Benchmark for Ti (P6/mmm)

C44
- calculated, GGA-PBE: 54.28 GPa
- calculated, GGA-PBEsol: 56.23 GPa
- calculated, LDA: 53.04 GPa
- calculated, AM05: 57.01 GPa
- calculated, PET-OMAD-S (machine-learned potential): 37.39 GPa
- calculated, r²SCAN: 64.55 GPa
- calculated, MEAM (force field): 34.46 GPa
- calculated, GFN1-xTB (tight binding): 21.52 GPa
- calculated, PET-OMat-S (machine-learned potential): 49.07 GPa
- calculated, PET-MAD-S 1.6 (machine-learned potential): 50.23 GPa
- calculated, PW91: 53.88 GPa
- calculated, EAM (force field): 15.06 GPa
- measured: 70.5 GPa (300 K, measured polycrystal stiffness)

Young's modulus
- calculated, spline MEAM (force field): 128 GPa
- calculated, GGA-PBEsol: 163.6 GPa
- calculated, MEAM (force field): 94.19 GPa
- calculated, PET-OMat-S (machine-learned potential): 157.6 GPa
- calculated, LDA: 155.9 GPa
- calculated, AM05: 165.4 GPa
- calculated, CHGNet 0.3.0 (machine-learned potential): 10.95 GPa
- calculated, SevenNet-l3i5 (machine-learned potential): 50.52 GPa
- calculated, PET-MAD-S 1.6 (machine-learned potential): 142.2 GPa
- calculated, r²SCAN: 176.7 GPa
- calculated, GFN1-xTB (tight binding): 111.3 GPa
- calculated, rev-vdW-DF2: 152.5 GPa
- calculated, EAM (force field): 87.98 GPa
- calculated, GGA-PBE: 162.8 GPa
- measured: 152 GPa (polycrystal, resonant ultrasound)

C11
- calculated, MEAM (force field): 172.9 GPa
- calculated, GFN1-xTB (tight binding): 239.3 GPa
- calculated, r²SCAN: 210.4 GPa
- calculated, AM05: 205.4 GPa
- calculated, EAM (force field): 178.7 GPa
- calculated, LDA: 206.8 GPa
- calculated, GGA-PBE: 195.9 GPa
- calculated, PW91: 206.8 GPa
- calculated, PET-OMAD-S (machine-learned potential): 191.8 GPa
- calculated, PET-MAD-S 1.6 (machine-learned potential): 178.3 GPa
- calculated, PET-OMat-S (machine-learned potential): 203 GPa
- calculated, GGA-PBEsol: 205.9 GPa
- measured: 178.9 GPa (300 K, measured polycrystal stiffness)